HSEsol predicts that the (11-20) surface of NaCrSe2 (R-3m) (7.3 Å film) has an electron affinity of 4.16 eV.

r2SCAN predicts that PtNi$_4$La (#65) has a density of states within about 0.4 eV of the Fermi level of 0.836 states/eV per atom, a spin polarisation near the Fermi level of -54.15 % and a largest spin moment on one atom of 0.539 μB.

PBEsol predicts that the (010) surface of VTiSi$_2$ (#65) (4.2 Å thin film) has a work function of 3.93 eV.

r²SCAN+rVV10 predicts that 2H-lead iodide (#164) has a volume of 42.3 Å³ per atom. Measurements on it find a volume of 41.79 Å³/atom (diffraction).

PBEsol predicts that the (100) surface of ordered Pt$_2$Ge$_{0.5}$Si$_{0.5}$ (#12) (13.3 Å thin film) has a density of states within about 0.2 eV of the Fermi level of 0.262 states/eV per atom.

PBE predicts that the (100) surface of BiInCuZr (#129) (8.4 Å thin film) has a density of states within about 0.2 eV of the Fermi level of 0.618 states/eV per atom.

PBEsol gives the (100) surface of ordered W$_{0.8}$Mo$_{0.2}$ (#12) (12.9 Å thin film) a work function of 4.44 eV.

r²SCAN+D3(BJ) gives a neutral Ag vacancy in Ag3Cd (P63/mmc) (24-atom cell) (remark: doubtful) a density of states within about 0.4 eV of the Fermi level of 0.316 states/eV per atom.

r2SCAN predicts that silver at the rhenium position in ReTiSi (#157) (sublattice concentration 1/9) has a substitution energy of 2.15 eV.

PBEsol gives MgCd3Zn2Te6 (P3m1) a lattice constant a of 4.471 Å and a lattice constant c of 22.16 Å.

PBEsol gives the (110) surface of zinc-blende ZnTe (4.4 Å thin film) (remark: doubtful: it includes the strain energy of another functional's geometry) a surface energy of 0.35 J/m². Experimentally, the (110) surface of ZnTe (F-43m) has a surface energy of 0.56 J/m² ((110) face, fracture energy, fracture experiments).

r²SCAN+SOC gives the (100) surface of Pb$_2$Ru (#136) (6.7 Å thin film) (remark: doubtful: it includes the strain energy of another functional's geometry) a surface energy of 0.91 J/m².

vdW-DF-C09 gives the (100) surface of NiAl (C2/m) (16.0 Å film) a work function of 4.30 eV. In the lab, NiAl (CsCl structure (B2), Pm-3m) shows a work function of 4.81 eV ((110) face, photoemission low-energy cutoff).

LDA gives the (110) surface of NiPtSi$_2$ (#99) (6.9 Å thin film) (remark: doubtful: it includes the strain energy of another functional's geometry) a surface energy of 1.08 J/m².

LAK gives Si substituting for Bi in In2GaP2Bi (P3m1) (1 in 4) a density of states within about 0.4 eV of the Fermi level of 0.099 states/eV per atom.

LDA predicts that a neutral nitrogen monovacancy (next to 3 Mo and 3 W) in ordered W$_{0.25}$Mo$_{0.75}$N (#187) (32 atoms per supercell) has a density of states within about 0.4 eV of the Fermi level of 0.413 states/eV per atom.

LDA predicts that Zr$_5$HfN$_6$ (#12) has a density of states within about 0.4 eV of the Fermi level of 0.318 states/eV per atom.

PBEsol predicts that CoFeMn$_2$V$_2$Ti$_2$ (#99) has a net magnetic moment of 0.08 μB per atom.

PET-OMAD-S (machine-learned potential) predicts that α-quartz germanium dioxide (#152) has a volume of 13.6 Å³ per atom. In experiments on GeO2 (P3121), the volume is 13.53 Å³/atom (diffraction).

PBEsol gives a neutral O interstitial in MgMn3F8 (Immm) (24-atom cell) (remark: doubtful: differences from other cells or methods may come from unequal k-meshes, smearings or other settings) a largest spin moment on one atom of 3.739 μB.

PET-MAD-S 1.6 (machine-learned potential) gives zinc at the silver position in silver tetrafluoroaurate (AgAuF$_4$) (#140) (sublattice concentration 1/4) a substitution energy of -2.18 eV.

PET-OMAD-S+D3(BJ) (machine-learned potential) predicts that the (001) surface of scheelite lanthanum niobate (5.7 Å thin film) has a surface energy of 0.66 J/m².

LDA gives the (10$\bar{1}$0) surface of GaAl$_5$N$_6$ (#157) (9.4 Å thin film) an ionization potential of 6.02 eV.

PBE gives a neutral oxygen monovacancy (site 2 of 5) in TaPb$_2$AlO$_6$ (#25) (40-atom supercell, referenced to the pure elements) (remark: doubtful: it includes the strain energy of another functional's geometry) a formation energy of 4.80 eV.

MACE-MPA-0 (machine-learned potential) predicts that Fe4Ni (I4/m) has a bulk modulus of 183 GPa. In experiments on Fe0.8Ni0.2 (alloy, ε (hcp), P63/mmc), the bulk modulus is 171.8 GPa (high-pressure phase, extrapolated to zero pressure, diamond-anvil XRD).

PBEsol predicts that NiRu3Si8 (Pm-3m) (remark: doubtful: it includes the strain energy of another functional's geometry) has a formation energy of -0.33 eV per atom.

LDA gives the (11$\bar{2}$0) surface of GaInAsSb (#160) (4.4 Å thin film) (remark: doubtful: it includes the strain energy of another functional's geometry) a surface energy of 0.55 J/m².

rev-vdW-DF2 gives lead at the antimony position (site 2 of 2) in GeBi$_2$Sb$_2$Te$_7$ (#156) (16.7% Pb substitution) (remark: doubtful) a lattice constant c of 23.83 Å.

PBE+D3(BJ) gives a sheet of SnGeBi4Se8 (Cm) (2 layers) (remark: doubtful: the k-mesh, or the interpolation on it, may be too coarse) a work function of 5.57 eV.

r²SCAN+SOC predicts that a neutral Ti vacancy in WTiCAl (R3m) (28-atom cell, from the pure elements) (remark: doubtful: it includes the strain energy of another functional's geometry) has a formation energy of 3.00 eV.

AM05 predicts that gold at the cobalt position (site 2 of 2) in NiCo$_3$Si$_8$ (#65) (sublattice concentration 1/6) has a density of states within about 0.4 eV of the Fermi level of 0.203 states/eV per atom.

PET-OMAD-S (machine-learned potential) predicts that the (110) surface of thortveitite-type In2Ge2O7 (C2/m) (16.0 Å film) has a surface energy of 0.97 J/m².